{"compound": "TiRu4Pt", "space_group": "F-43m", "system": "on the lattice of TiCo4Pt", "method": "SevenNet-l3i5 (machine-learned potential)", "remark": "without LO-TO splitting", "highest zone-center phonon frequency [cm⁻¹]": 417}
{"compound": "K2TlPBr6", "space_group": "R-3", "method": "r²SCAN", "remark": "without LO-TO splitting", "highest zone-center phonon frequency [cm⁻¹]": 226}
{"compound": "Sc3Rh2Zn", "space_group": "P4/mmm, #123", "method": "HSE06", "remark": "without LO-TO splitting", "highest zone-center phonon frequency [cm⁻¹]": 316}
{"compound": "ordered PbHf0.5Zr0.5O3", "space_group": "Imm2, #44", "method": "r²SCAN", "remark": "without LO-TO splitting", "highest zone-center phonon frequency [cm⁻¹]": 804}
{"compound": "SnGeC", "space_group": "P3m1, #156", "method": "r²SCAN", "remark": "without LO-TO splitting", "highest zone-center phonon frequency [cm⁻¹]": 716}
{"compound": "Rb4SSe", "space_group": "P4/mmm", "system": "-0.5% biaxial strain in the (001) plane", "method": "WC", "remark": "without LO-TO splitting", "highest zone-center phonon frequency [cm⁻¹]": 159}
{"compound": "Ga2BiAs", "space_group": "P-4m2, #115", "method": "r²SCAN", "remark": "without LO-TO splitting", "highest zone-center phonon frequency [cm⁻¹]": 230}
{"compound": "Lu2O3", "space_group": "Pnma, #62", "system": "lattice fixed to that of Y2O3", "measured": "unstrained Lu2O3 (Ia-3): highest zone-centre phonon 612 cm⁻¹ (Raman)", "method": "r²SCAN", "remark": "without LO-TO splitting", "highest zone-center phonon frequency [cm⁻¹]": 582}
{"compound": "W3S8O", "space_group": "Cmmm", "system": "at 6 GPa", "method": "HSE06", "remark": "without LO-TO splitting", "highest zone-center phonon frequency [cm⁻¹]": 574}
{"compound": "SrMgAu2Sn", "space_group": "I-4m2, #119", "method": "r²SCAN", "remark": "without LO-TO splitting", "highest zone-center phonon frequency [cm⁻¹]": 221}
{"compound": "Ga3Al2As3P2", "space_group": "Cm", "system": "+1.5% shear strain between [001] and [010]", "method": "HSE06", "remark": "without LO-TO splitting", "highest zone-center phonon frequency [cm⁻¹]": 435}
{"compound": "Ca3N2", "space_group": "P6_3/mmc, #194", "method": "r²SCAN", "remark": "without LO-TO splitting", "highest zone-center phonon frequency [cm⁻¹]": 523}
{"compound": "ordered Hg0.8Zn0.2Se0.4Te0.6", "space_group": "Imm2, #44", "method": "GGA-PBEsol", "remark": "without LO-TO splitting", "highest zone-center phonon frequency [cm⁻¹]": 180}
{"compound": "ordered AuSn0.5Ge0.5Te2", "space_group": "Fmm2, #42", "system": "lattice fixed to that of Ag2SnGeTe4", "method": "r²SCAN", "remark": "without LO-TO splitting", "highest zone-center phonon frequency [cm⁻¹]": 207}
{"compound": "AlTe", "space_group": "Fm-3m", "system": "on the lattice of GaTe", "method": "rVV10", "remark": "without LO-TO splitting", "highest zone-center phonon frequency [cm⁻¹]": 90}
{"compound": "Pd7Cu", "space_group": "Fm-3m, #225", "method": "r²SCAN", "remark": "without LO-TO splitting", "highest zone-center phonon frequency [cm⁻¹]": 240}